Simulation summary

Task: estimate the HSE result for the V_O^× defect in AcMnOTe2 (space group C2/m) (30-site supercell) (remark: not the ground state).
Answer: total magnetic moment per cell 26.5 Bohr magnetons and maximum atom-resolved spin moment 4.425 Bohr magnetons

Task: estimate the MS-PBEl result for the S_O defect (site 2 of 2) in Ca3RuO6 (space group R-3) (on 1 of 24 sublattice sites).
Answer: total magnetic moment per cell 8 Bohr magnetons and maximum atom-resolved spin moment 1.617 Bohr magnetons

Task: estimate the GGA-PBEsol result for the Pb_Fe^× defect (site 2 of 2) in PbFe2P4O14 (space group P-1) (42-site supercell) (remark: not the ground state).
Answer: total magnetic moment per cell 14 Bohr magnetons and maximum atom-resolved spin moment 3.907 Bohr magnetons

Q: What does r²SCAN give for a neutral Rb vacancy in Rb2MgCdF6 (space group P4/mmm) (40-atom cell) (remark: doubtful: the moment doesn't fit the electron count, so bands are partly filled on this k-mesh)?
A: The total magnetic moment per cell is 0.665 Bohr magnetons and the maximum atom-resolved spin moment is 0.051 Bohr magnetons.

Task: estimate the GGA-PBEsol result for the V_H^× defect in BaHBr2 (space group P2/m) (32-site supercell).
Answer: total magnetic moment per cell 1 Bohr magnetons and maximum atom-resolved spin moment 0.852 Bohr magnetons

Task: estimate the GGA-PBEsol result for Sn substituting for V in V2OF4 (space group P-1) (1 in 8) (remark: doubtful: it relaxed to a cell whose proportions differ from the given one's by over 8%).
Answer: total magnetic moment per cell 13 Bohr magnetons and maximum atom-resolved spin moment 1.704 Bohr magnetons

Task: estimate the LDA result for Ag substituting for Na in juangodoyite Na2CuC2O6 (space group P21/c) (1 in 8).
Answer: total magnetic moment per cell 1.988 Bohr magnetons and maximum atom-resolved spin moment 0.551 Bohr magnetons

Q: What does r²SCAN give for the Ge_Bi defect in Na2TaBiO6 (space group R3) (on 1 of 4 sublattice sites)?
A: The total magnetic moment per cell is 1 Bohr magnetons and the maximum atom-resolved spin moment is 0.112 Bohr magnetons.

Q: What does r2SCAN+D3(BJ)-ATM give for the V_Br^× defect in a sheet of H3OBr (35-site supercell)?
A: The total magnetic moment per cell is 1 Bohr magnetons and the maximum atom-resolved spin moment is 0.038 Bohr magnetons.

Task: estimate the rVV10 result for the V_P^× defect in CaP2O4H4 (space group C2/c) (44-site supercell).
Answer: total magnetic moment per cell 1 Bohr magnetons and maximum atom-resolved spin moment 0.142 Bohr magnetons

Task: estimate the r²SCAN result for a neutral Cs vacancy (site 1 of 3) in Cs3RbTe2 (space group P-4m2) (24-atom cell).
Answer: total magnetic moment per cell 0.997 Bohr magnetons and maximum atom-resolved spin moment 0.138 Bohr magnetons

Q: What does MVS give for B substituting for Ge in orthorhombic MgGeN2 (space group Pna21) (1 in 8)?
A: The total magnetic moment per cell is 0.999 Bohr magnetons and the maximum atom-resolved spin moment is 0.304 Bohr magnetons.

Q: What does AM05 give for the V_In^× defect (site 1 of 7) in In7GaAsSb7 (space group P1) (48-site supercell) (remark: doubtful)?
A: The total magnetic moment per cell is 0.161 Bohr magnetons and the maximum atom-resolved spin moment is 0.023 Bohr magnetons.

Task: estimate the GGA-PBEsol result for Cu substituting for Si (site 2 of 3) in HP2-SiS2 (space group P21/c) (1 in 12) (remark: doubtful).
Answer: total magnetic moment per cell 0.110 Bohr magnetons and maximum atom-resolved spin moment 0.022 Bohr magnetons

Task: estimate the GGA-PBEsol result for the Ge_Sb defect in Ca2MnSbO6 (space group C2/m) (on 1 of 4 sublattice sites) (remark: not the ground state).
Answer: total magnetic moment per cell 14.93 Bohr magnetons and maximum atom-resolved spin moment 3.061 Bohr magnetons

Task: estimate the r2SCAN+rVV10 result for Bi2Fe4O9 (space group Pmc2_1).
Answer: total magnetic moment per cell 40 Bohr magnetons and maximum atom-resolved spin moment 4.079 Bohr magnetons
When Bi2Fe4O9 (Pbam) is measured, the ordered moment is 3.52 μB (single crystal, for Fe, 15 K, single-crystal neutron diffraction).

Task: estimate the MS1 result for the Sc_K^× defect in KScSeTe (space group R3m) (28-site supercell).
Answer: total magnetic moment per cell 1.999 Bohr magnetons and maximum atom-resolved spin moment 0.730 Bohr magnetons

Q: What does SOGGA11 give for the B_P defect in chalcopyrite-type CuPN2 (on 1 of 8 sublattice sites)?
A: The total magnetic moment per cell is 2 Bohr magnetons and the maximum atom-resolved spin moment is 0.229 Bohr magnetons.

Task: estimate the GGA-PBEsol result for the Hf_Gd defect in GdVO4 (gadolinium orthovanadate) (space group I4_1/amd) (on 1 of 6 sublattice sites) (remark: doubtful).
Answer: total magnetic moment per cell 34.81 Bohr magnetons and maximum atom-resolved spin moment 6.862 Bohr magnetons

Q: What does r2SCAN+D4 give for S substituting for Cl in Rb2AuCl (space group R-3m) (1 in 7)?
A: The total magnetic moment per cell is 1 Bohr magnetons and the maximum atom-resolved spin moment is 0.855 Bohr magnetons.

Task: estimate the r²SCAN result for a neutral N interstitial in Ga7AlN5P3 (space group Pm) (32-atom cell).
Answer: total magnetic moment per cell 0.998 Bohr magnetons and maximum atom-resolved spin moment 0.344 Bohr magnetons

Q: What does GGA-PBEsol give for the Cd_In defect in InAl5P3Sb3 (space group P3m1) (on 1 of 4 sublattice sites) (remark: doubtful: the moment doesn't fit the electron count, so bands are partly filled on this k-mesh)?
A: The total magnetic moment per cell is 0.556 Bohr magnetons and the maximum atom-resolved spin moment is 0.073 Bohr magnetons.

Task: estimate the LDA+U+SOC result for Er substituting for La in tetragonal LaVO4 (space group I41/amd) (1 in 6) (remark: doubtful).
Answer: total magnetic moment per cell 2.765 Bohr magnetons, maximum atom-resolved spin moment 2.727 Bohr magnetons and magnitude of the largest atomic orbital magnetic moment 3.069 Bohr magnetons

Q: What does DSH give for the Al_Ge defect (site 2 of 2) in Mg3In2Ge3N8 (space group P-4) (on 1 of 6 sublattice sites)?
A: The total magnetic moment per cell is 1 Bohr magnetons.

Q: What does r²SCAN give for the As_Se defect in MgZn3SeTe3 (space group R3m) (on 1 of 4 sublattice sites) (remark: doubtful)?
A: The total magnetic moment per cell is 0.481 Bohr magnetons and the maximum atom-resolved spin moment is 0.077 Bohr magnetons.

Q: What does LDA+U give for the Zn_Cu defect in YCuF6 (space group R-3) (on 1 of 4 sublattice sites) (remark: doubtful: the moment doesn't fit the electron count, so bands are partly filled on this k-mesh)?
A: The total magnetic moment per cell is 5.983 Bohr magnetons and the maximum atom-resolved spin moment is 1.131 Bohr magnetons.

Q: What does GGA-PBEsol give for Mg4Cd4S2AsTe5 (space group C2) (far pair) (remark: doubtful: the moment doesn't fit the electron count, so bands are partly filled on this k-mesh)?
A: The total magnetic moment per cell is 1.454 Bohr magnetons and the maximum atom-resolved spin moment is 0.272 Bohr magnetons.

Task: estimate the r2SCAN+rVV10 result for the V_O^× defect in BaRhBiO6 (space group P312) (27-site supercell).
Answer: total magnetic moment per cell 4 Bohr magnetons and maximum atom-resolved spin moment 0.855 Bohr magnetons

Q: What does r2SCAN+rVV10 give for the Ag_Na defect in KNaOsCl6 (space group P312) (on 1 of 6 sublattice sites)?
A: The total magnetic moment per cell is 12 Bohr magnetons and the maximum atom-resolved spin moment is 1.339 Bohr magnetons.

Task: estimate the SCAN+rVV10 result for the Na_La defect (site 1 of 2) in La2W2O9 (space group P-1) (on 1 of 4 sublattice sites).
Answer: total magnetic moment per cell 0.000 Bohr magnetons

Q: What does r²SCAN give for a neutral Cs vacancy in Cs2RhF4Cl2 (space group I4/mmm) (36-atom cell)?
A: The total magnetic moment per cell is 5 Bohr magnetons and the maximum atom-resolved spin moment is 0.760 Bohr magnetons.

Task: estimate the rVV10 result for the S_I defect in AuI (aurous iodide) (space group Cmme) (on 1 of 16 sublattice sites) (remark: doubtful: the moment doesn't fit the electron count, so bands are partly filled on this k-mesh).
Answer: total magnetic moment per cell 0.666 Bohr magnetons and maximum atom-resolved spin moment 0.273 Bohr magnetons